{"compound": "cubic CoAgAl2", "space_group": "Fm-3m", "method": "r2SCAN", "volume [Å3/atom]": 13.6}
{"compound": "orthorhombic Hf6Co4Cu5Au", "space_group": "Amm2", "system": "under 12 GPa pressure", "method": "r2SCAN", "volume [Å3/atom]": 14.5}
{"compound": "Ni3In2Se2 shandite", "method": "PBEsol+DMFT", "largest screened d-shell local moment in the paramagnetic phase [μB]": 0.073, "maximum equal-time d-shell moment [μB]": 0.981, "quasiparticle mass enhancement": 1.306}
{"compound": "orthorhombic MgIr2Ge2", "space_group": "Pmmn", "method": "PET-MAD-S 1.6 (machine-learned potential)", "bulk elastic modulus [GPa]": 134}
{"compound": "cubic Cs2LiRhF6", "space_group": "Fm-3m", "method": "PET-MAD-S 1.6 (machine-learned potential)", "C11 [GPa]": 39.87, "C12 [GPa]": 46.83, "C44 [GPa]": 29.90}
{"compound": "SnSSe", "system": "sheet", "method": "PBEsol", "average in-plane Young's modulus Y2D [N/m]": 65.02}
{"compound": "orthorhombic Nb3W", "space_group": "Immm", "method": "PET-OMat-S (machine-learned potential)", "bulk elastic modulus [GPa]": 194}
{"compound": "orthorhombic La4Au3Li", "space_group": "Pmm2", "method": "PBEsol", "N(E) within ~0.2 eV of EF [states/eV per atom]": 0.985}
{"compound": "Ta2MoSe4Te2", "space_group": "P3m1", "method": "LDA", "N(E) within ~0.2 eV of EF [states/eV per atom]": 0.666}
{"compound": "Sc6Cu4AlIn", "space_group": "Pmmm", "method": "PET-OMat-S (machine-learned potential)", "total energy with respect to the I4/mmm-ordered phase [meV atom⁻¹]": -3.232}
{"compound": "orthorhombic BaSrMg2In6", "space_group": "C222", "method": "HSE06", "volume [Å3/atom]": 28.9}
{"compound": "cubic TiTa2Mo", "space_group": "Fm-3m", "method": "EAM (force field)", "bulk elastic modulus [GPa]": 173}
{"compound": "triclinic CsRbAs2O5", "space_group": "P1", "method": "r2SCAN", "hole effective mass (harmonic mean over directions) [m0]": 3.873}
{"compound": "Pb7S3Se3Te", "space_group": "R3m", "method": "SevenNet-0 (machine-learned potential)", "heat of formation [eV atom⁻¹]": -0.54}
{"compound": "monoclinic MgSnN2", "space_group": "Cm", "method": "DD-r2SCANH", "calculated energy band gap [eV]": 1.83, "measured": "MgSnN2 (alloy, Fm-3m): band gap 2.3 eV"}
{"compound": "hexagonal Zr3MnAl3Si2", "space_group": "P-62m", "method": "BLYP", "volume [Å3/atom]": 17.4}
{"compound": "cubic HfRh3B", "space_group": "Pm-3m", "method": "CHGNet 0.3.0 (machine-learned potential)", "bulk elastic modulus [GPa]": 222}
{"compound": "KAlSe2", "space_group": "I4/mcm", "system": "+2.4% biaxial strain in the (001) plane, other dimensions held", "method": "r2SCAN", "me* [m0]": 0.24}
{"compound": "orthorhombic AgF2", "space_group": "Cmce", "system": "+1.5% equibiaxial strain in (010)", "method": "r2SCAN+D3(BJ)", "volume [Å3/atom]": 14.1, "measured": "unstrained AgF2 (Pbca): volume 13.59 Å³/atom (diffraction)"}
{"compound": "1T-VS2", "system": "under 3 GPa pressure", "method": "LDA", "calculated energy band gap [eV]": 0.00}
{"compound": "tetragonal SrMg2InGe", "space_group": "I4mm", "system": "under 3 GPa pressure", "method": "optB88-vdW", "N(E) within ~0.2 eV of EF [states/eV per atom]": 0.256}
{"compound": "orthorhombic KNp2Se6", "space_group": "Immm", "method": "r2SCAN-L", "remark": "doubtful: it includes the strain energy of another functional's geometry", "heat of formation [eV atom⁻¹]": -1.30}
{"compound": "InTlF6", "space_group": "P3", "method": "PET-MAD-S 1.6 (machine-learned potential)", "remark": "doubtful: it relaxed to a cell whose proportions differ from the given one's by over 8%", "volume [Å3/atom]": 15.0}
{"compound": "orthorhombic Sb2Se3", "system": "under +4.5% shear between [001] and [010]", "method": "DD-RSH-CAM", "calculated direct gap Eg,dir [eV]": 1.334, "measured": "unstrained Sb2Se3 (Pnma): smallest direct gap 1.22 eV"}